Formula & Space group & System & Theory & Result & lab value \\
\hline
K2NiF4-type Sr$_2$CrO$_4$ & - & - & r2SCAN & net spin moment 0.3 μB per atom & - \\
Si4H8N2S2 & C2/c & - & r2SCAN+rVV10 & hole eff. mass (directional harmonic avg.) 4.712 m_0 & - \\
As4 Hg1 In4 S1 & R3m & - & HSE06 & calculated direct band gap 0.331 eV & - \\
Ni1 Ru2 W3 & P4/mmm & - & PBEsol & D(E) averaged from about 0.2 eV below to about 0.2 eV above E$_F$ 0.911 states/eV per atom; Voigt–Reuss–Hill shear modulus 139.3 GPa; Hill-averaged Young's modulus 363.2 GPa; elastic modulus C$_{11}$ 567.0 GPa; elastic modulus C$_{12}$ 129.2 GPa; elastic modulus C$_{13}$ 235.7 GPa & - \\
Cd1 Ni2 Ta1 & P4/mmm & - & AM05 & formation enthalpy -0.1 eV per atom & - \\
Ir8 Pt1 & I4/mmm & - & HSE06 & formation enthalpy 0.0 eV per atom & - \\
Ag2CeN2 & P-3m1 & - & LDA & D(E) averaged from about 0.2 eV below to about 0.2 eV above E$_F$ 0.201 states/eV per atom & - \\
B4 MgS & - & - & PBE0 & calculated energy gap 5.2 eV & - \\
Co1 Ge2 Ni1 Ti2 & Pmc2$_1$ & - & PBEsol & formation enthalpy -0.7 eV per atom & - \\
C$_{30}$H$_{36}$Br$_2$N$_2$O$_4$ & P$\bar{1}$ & pressurized to 1 GPa & r2SCAN+D3(BJ) & mean atomic volume 9 Å3/atom & C30H36Br2N2O4 (P-1) at ambient pressure: volume 9.52 Å³/atom (153 K, diffraction) \\
Fe1 O6 Ru1 Sr2 & C2/m & uniaxial strain ∥ [100]: +1%, transverse dimensions constant & HSE06 & uniaxial stress σ (positive in tension) 2.992 GPa & - \\
Ba1 Cu1 Sb1 & P6$_3$/mmc & ε$_{biax}$ = +0.5% in the (10$\bar{1}$0) plane & CHGNet 0.3.0+D3(BJ) (machine-learned potential) & mean atomic volume 28 Å3/atom & - \\